{"compound": "ZrSnS3Te", "space_group": "P3m1", "system": "Al_Sn center (next to 6 S), 1 in 6", "method": "LDA", "DOS within ~0.4 eV of EF [states/eV per atom]": 0.258}
{"compound": "TaSiC2", "space_group": "P3m1", "system": "C_Si (q = 0) center (site 1 of 2), under +1.5% of biaxial strain in the (0001) plane (on the ordered crystal's own axes), 32-atom cell, from the pure elements", "method": "PBE", "defect formation energy [eV]": 4.97}
{"compound": "ordered Sc0.5Ga0.5N", "space_group": "Pmmn", "system": "N_Ga (q = 0) center, 32-atom cell", "method": "PBE", "avg. 1NN radial relaxation around the defect (+ outward, − inward) [angstrom]": 0.046, "maximum host-atom displacement Δr_max [angstrom]": 0.378}
{"compound": "TiRuO4", "space_group": "Cmmm", "system": "(010) surface, 13.2 Å film", "method": "r2SCAN", "surface energy [J/m2]": 0.68}
{"compound": "Bi4SeS3I4", "space_group": "Pm", "method": "PET-MAD-S 1.6 (machine-learned potential)", "formation energy [eV/atom]": -0.58}
{"compound": "AlGa2Se2S", "system": "nanosheet", "method": "LDA", "formation energy [eV/atom]": -0.67}
{"compound": "fluorite calcium difluoride", "system": "O_F center, 1 in 32", "method": "r2SCAN", "energy of substitution [eV]": 4.96}
{"compound": "In6P5Sb", "space_group": "P1", "system": "Vac_In (q = 0) center (site 6 of 6), 36-atom cell, from the pure elements", "method": "PBEsol", "defect formation energy [eV]": 3.70}
{"compound": "Cd2ZnS2Se(0 1 0) slab", "space_group": "Imm2", "system": "6.1 Å film", "method": "PBE", "remark": "doubtful: it includes the strain energy of another functional's geometry", "surface energy [J/m2]": 0.39}
{"compound": "Ge3C(11-20) slab", "space_group": "P3m1", "system": "5.3 Å film", "method": "LDA", "DOS within ~0.2 eV of EF [states/eV per atom]": 0.575}
{"compound": "L12 PtNi3", "space_group": "Pm-3m", "system": "(111) surface, 4.2 Å film", "method": "PBEsol", "DOS within ~0.2 eV of EF [states/eV per atom]": 1.869, "spin polarization around the Fermi energy [%]": -77.69, "maximum spin magnetic moment on a single atom [μB]": 0.790}
{"compound": "pyrite-type silicon diarsenide", "space_group": "Pa-3", "system": "Se_As center, 1 in 16", "method": "PBEsol", "DOS within ~0.4 eV of EF [states/eV per atom]": 0.214}
{"compound": "alpha-gallium monotelluride", "method": "PET-OMAD-S+D3(BJ) (machine-learned potential)", "cell volume per atom [Å3/atom]": 27.5, "measured": "volume 29.94 Å³/atom (diffraction)"}
{"compound": "VNbCN", "space_group": "P3m1", "system": "(11-20) surface, 7.2 Å film", "method": "PBE", "work function Φ [eV]": 3.57}
{"compound": "C54 titanium disilicide", "space_group": "Fddd", "system": "Nb_Ti center, 25% Nb", "method": "r2SCAN", "a-axis lattice constant [angstrom]": 4.798, "b lattice parameter [angstrom]": 8.260, "length of lattice vector c [angstrom]": 8.551, "mean dopant-site bond length (CN = 10) [angstrom]": 2.696, "volume change per atom [%]": 0.940}
{"compound": "GeSb2S4", "space_group": "R3m", "system": "Ge_Sb (q = 0) center (site 2 of 2), 28-atom cell", "method": "rev-vdW-DF2", "avg. 1NN radial relaxation around the defect (+ outward, − inward) [angstrom]": -0.033, "maximum host-atom displacement Δr_max [angstrom]": 0.139}
{"compound": "PdNiGe2(1 0 0) slab", "space_group": "Pmn2_1", "system": "5.3 Å film", "method": "PBEsol", "work function Φ [eV]": 4.46}
{"compound": "Sn2MoWO10", "space_group": "Pm", "method": "r2SCAN", "D_calc [g/cm3]": 5.060, "average nearest-neighbour interatomic distance [angstrom]": 1.840, "a-axis lattice constant [angstrom]": 5.444, "b lattice parameter [angstrom]": 3.421, "angle β between the conventional lattice vectors a and c [°]": 90.64, "average distance from W to its 4 nearest neighbors [angstrom]": 1.801}
{"compound": "chalcopyrite silver indium disulfide", "space_group": "I-42d", "system": "Pb_Ag center, 1 in 8", "method": "PBE", "computed largest energy gap near the Fermi level [eV]": 0.556, "computed energy gap between occupied and unoccupied states [eV]": 0.000, "measured": "undoped AgInS2 (chalcopyrite, I-42d): band gap 1.9 eV (298 K, low-temperature form)"}
{"compound": "VPtSi", "space_group": "F-43m", "method": "PBEsol", "DOS within ~0.4 eV of EF [states/eV per atom]": 0.815, "spin polarization around the Fermi energy [%]": 82.88, "maximum spin magnetic moment on a single atom [μB]": 1.004}
{"compound": "sudovikovite (platinum(IV) selenide)", "system": "nanosheet, 3 layers", "method": "optB88-vdW", "E_vac − E_VBM [eV]": 5.09}
{"compound": "TaWS4", "space_group": "P-6m2", "method": "LDA", "DOS within ~0.4 eV of EF [states/eV per atom]": 0.350}
{"compound": "ScAlGaN3(0 1 0) slab", "space_group": "C2/c", "system": "13.9 Å film", "method": "PBE", "computed band gap [eV]": 1.41}
{"compound": "spinel cobaltosic oxide", "system": "N_i (q = 0) center, 28-atom cell, Co-rich", "method": "PBE", "defect formation energy [eV]": 3.64}
{"compound": "PtTe", "space_group": "R-3m", "system": "Vac_Pt (q = 0) center, under -1% of biaxial strain in the (0001) plane, 28-atom cell, Te-rich", "method": "PBEsol", "remark": "doubtful: it includes the strain energy of another functional's geometry", "defect formation energy [eV]": 1.30}
{"compound": "wurtzite boron monophosphide(10-10) slab", "system": "11.1 Å film", "method": "HSE06@PBE", "computed smallest direct gap [eV]": 2.300, "measured": "BP (F-43m): smallest direct gap 4.25 eV (film, photo- and electroreflectance)"}
{"compound": "2H-MoSe2", "space_group": "P63/mmc", "system": "neutral Mo vacancy, 24-atom cell", "method": "PBE+D3(BJ)", "avg. 1NN radial relaxation around the defect (+ outward, − inward) [angstrom]": -0.068, "maximum host-atom displacement Δr_max [angstrom]": 0.068}
{"compound": "KTaO3", "space_group": "Pm-3m", "system": "neutral Ta vacancy, 40-atom cell, from the pure elements", "method": "MACE-MPA-0 (machine-learned potential)", "defect formation energy [eV]": 17.26}
{"compound": "WSSe", "space_group": "R3m", "system": "sheet, 3 layers", "method": "HSE06@PBE", "remark": "doubtful", "E_vac − E_VBM [eV]": 3.94}
{"compound": "SnGe2W3O15", "space_group": "Cm", "method": "SevenNet-l3i5 (machine-learned potential)", "GH [GPa]": 65.43, "Young's modulus (Voigt–Reuss–Hill average) [GPa]": 171.4, "maximum zone-centre vibrational frequency of the computational cell [1/cm]": 971.1, "Voigt-Reuss-Hill Poisson ratio ν_VRH": 0.310, "vL (polycrystal) [km s⁻¹]": 5.928, "vt (polycrystal) [km s⁻¹]": 3.111}
{"compound": "La2Ni2Ga3Al(1 0 0) slab", "space_group": "Cmmm", "system": "8.5 Å film", "method": "PBE", "computed band gap [eV]": 0.00}
{"compound": "Zn3S2Se", "space_group": "Cm", "method": "LDA", "computed largest energy gap near the Fermi level [eV]": 1.597, "computed energy gap between occupied and unoccupied states [eV]": 1.597}